| Crystal | Symmetry | Case | Theory | Remark | Result | lab value |
|---|---|---|---|---|---|---|
| In2SSe2 | I41md, tetragonal | - | HISS | - | calculated bandgap 2.71 eV | - |
| strontium bismuth molybdenum hydride Sr4BiMoH4 | Cmmm, orthorhombic | - | DFT (r2SCAN) | - | mean bond length at the Mo site for 20-fold coordination 3.894 angstrom | - |
| Y2Rh6BC | Fm-3m, cubic | - | HISS | - | DOS within ~0.2 eV of EF 0.335 states/eV per atom | - |
| Hg2BrI | P42cm, tetragonal | - | HSE06+D3(BJ) | - | DOS within ~0.2 eV of EF 0.709 states/eV per atom | - |
| sodium mercury bismuth sulfide NaHgBiS4 | I-4, tetragonal | - | DFT-PBEsol | - | lowest ω_opt(Γ) (< 0 if imaginary) 29.24 cm⁻¹ | - |
| K3MgCoBiO6 | C2, monoclinic | - | r2SCAN+rVV10 | - | net spin moment 0.25 μB per atom | - |
| CaNi4AsP2 | P4/mmm, tetragonal | - | DFT (r2SCAN) | - | 300 K lattice-scattering resistivity in the basal plane 20.62 micro-ohm cm; phonon-limited resistivity along the c axis at 300 K 26.29 micro-ohm cm; electron-phonon coupling constant λ 0.377; electron mean free path at 300 K 5.305 nm | - |
| NaCd2AlSe4 | I-4 | at 2 GPa | evGW0@r2SCAN | - | calculated bandgap 3.00 eV | - |
| hcp cobalt | - | uniaxial [1-100] strain of +2% | PBEsol+SOC | - | DOS within ~0.2 eV of EF 0.862 states/eV per atom; maximum local spin moment 1.589 μ_B; maximum absolute m_orb over all atomic sites 0.073 μ_B | unstrained Co (P63/mmc): ordered moment = 1.72 μB (for Co, 0 K, neutron diffraction) |
| calcium nitride | P-3m1, trigonal | -2.4% (10-10) biaxial strain | evGW@r2SCAN | - | calculated bandgap 3.11 eV | unstrained Ca3N2 (α, anti-bixbyite, Ia-3): band gap = 1.55 eV |
| CuPN2 | I-42d | -1.6% biaxial strain in the (110) plane | CAM-B3LYP | - | calculated bandgap 6.53 eV | - |
| BeAg2GeS4 | I-42m, tetragonal | - | DFT-PBEsol | - | formation energy from the elements -0.41 eV per atom | - |
| intermetallic BaScSn | P4/nmm, tetragonal | - | hybrid DFT (HSE06) | - | formation energy from the elements -0.65 eV per atom | - |
| H3BOF4 | P-1, triclinic | 4.5 GPa | r2SCAN+D3(BJ) | doubtful: two programs disagree under rVV10 | b 5.798 angstrom; largest F–ligand distance in the first coordination shell 1.586 angstrom; ΔV/V -13.61 % | H3BOF4 (P-1): a = 4.758, b = 6.047, c = 6.352 Å (on the paper's own axes) |
| potassium lithium magnesium telluride KLiMgTe2 | P3m1, trigonal | - | DFT (r2SCAN) | without LO-TO splitting | highest phonon wavenumber at q = 0 (without LO–TO splitting) 307 cm⁻¹ | - |
| magnesium selenide | P42/mnm, tetragonal | - | DFT (r2SCAN) | - | volume 27.4 Å3/atom | - |
| copper scandium gallium sulfide Cu2ScGaS4 | I-4, tetragonal | - | WC | - | formation energy from the elements -0.91 eV per atom | - |
| barium magnesium copper phosphide BaMgCu2P2 | P-3m1, trigonal | +1% (11-20) biaxial strain | PET-MAD-S 1.6 (machine-learned potential) | - | volume 18.8 Å3/atom | - |
| cadmium zinc selenide Cd3Zn4Se7 | R3m, rhombohedral | - | PET-OMat-S (machine-learned potential) | - | volume 26.2 Å3/atom | - |
| intermetallic HfNiAl5 | P4/mmm, tetragonal | - | DFT (LDA) | - | volume 15.4 Å3/atom | - |
| intermetallic Nb3W2Mo4 | P-3m1, trigonal | - | MACE-MPA-0 (machine-learned potential) | - | lowest ω_opt(Γ) (< 0 if imaginary) 116.3 cm⁻¹ | - |
| Sc4Zn3CdSn4 | Imm2 | - | PET-OMAD-S (machine-learned potential) | - | formation energy from the elements -0.45 eV per atom | - |
| intermetallic Hf2Pd3Ag | P4mm, tetragonal | - | HSEsol+SOC | - | volume 16.8 Å3/atom | - |
| Sn3PtS4Se4 | P3m1, trigonal | - | SCAN+rVV10 | doubtful: the cell isn't fully relaxed | formation energy from the elements -0.46 eV per atom | - |
| yttrium tungsten nitride YWN3 | R3c, rhombohedral | ε = -3% along [11-20], all other strain components zero | DFT (r2SCAN) | - | lowest ω_opt(Γ) (< 0 if imaginary) 123.0 cm⁻¹; mean high-frequency relative permittivity 11.14; n∞ (orientational average) 3.337 | - |
| aluminum hafnium oxide Al2Hf2O7 | C2/m, monoclinic | - | DFT (r2SCAN) | without LO-TO splitting | highest phonon wavenumber at q = 0 (without LO–TO splitting) 920 cm⁻¹ | - |
| CaYCuAl | F-43m | on the lattice of CaYCuGa | hybrid DFT (HSE06) | - | DOS within ~0.2 eV of EF 0.460 states/eV per atom; mean Fermi velocity ⟨vF⟩ 5.938 10⁵ m/s | - |
| GaBNP | Pmc21 | -3.6% uniaxial strain along [100] | HSEsol | - | calculated bandgap 1.06 eV | - |
| CdZnSSe | R3m | -1.5% uniaxial strain along [0001] | PET-MAD-S 1.6 (machine-learned potential) | - | volume 23.8 Å3/atom | - |
| wurtzite BeO | P63mc | at 2 GPa | DFT (r2SCAN) | - | volume 6.8 Å3/atom | BeO (P63mc) at ambient pressure: volume = 6.90 Å³/atom (diffraction) |
| B7P2As3Sb2 | R3m, rhombohedral | - | PET-MAD-S 1.6 (machine-learned potential) | - | lowest ω_opt(Γ) (< 0 if imaginary) 63.77 cm⁻¹ | - |
| hafnium zirconium germanide HfZrGe2 | R-3m, rhombohedral | - | DFT-PBEsol | - | ρ(300 K) 32.1 micro-ohm cm | - |